Within r2SCAN, Pt4GeTe5 (R-3m) (-2.4% isotropic strain within the (11-20) plane) is found to have a c of 47.05 Å, a calculated density of 11.53 g/cm^3, an average distance from each atom to its closest neighbor of 2.715 Å, a shortest Te nearest-neighbour distance of 2.685 Å, a largest Te–ligand distance in the first coordination shell of 2.904 Å and an ε_zz (z normal to the (11-20) plane) of 2.431 %. PdO2F (C222_1) (+1.5% isotropic strain within the (010) plane) was studied in OFR2, where its density of electronic states g(E) within roughly 0.2 eV on either side of the Fermi level equals 0.492 states/eV per atom. Within PBEsol, HfTaNbWSi2 (Cm) is found to have a density of electronic states g(E) within roughly 0.4 eV on either side of the Fermi level of 0.633 states/eV per atom. Within MACE-MPA-0 (machine-learned potential), tetragonal YNbO4 (I41/a) (at 3 GPa) is found to have a V/N of 12.7 Å³ per atom. When YNbO4 (C2/c) at ambient pressure is measured, the volume is 12.22 Å³/atom (diffraction). Within B3LYP, Kr (Fm-3m) (P = 3 GPa) is found to have a calculated bandgap of 9.17 eV. Measurements on Kr (solid, Fm-3m) at ambient pressure find a band gap of 11.7 eV (from Wannier series limit, n=2 and 3 lines, optical exciton series). Within PBEsol, FeAg2CuO4 (P2/m) is found to have a magnetic moment of 0.14 μB per atom. Within WC, PbCa3O4 (Pm-3m) is found to have a harmonic mean of the directional hole effective masses of 0.100 m₀, a VRH shear modulus G of 62.82 GPa, a Hill-averaged Young's modulus of 158.5 GPa, a C11 of 207.1 GPa and a C12 of 62.42 GPa. Within PBEsol, Mn3B4 (Immm) (-1.6% biaxial strain in the (100) plane) is found to have a magnetic moment of 0.61 μB per atom.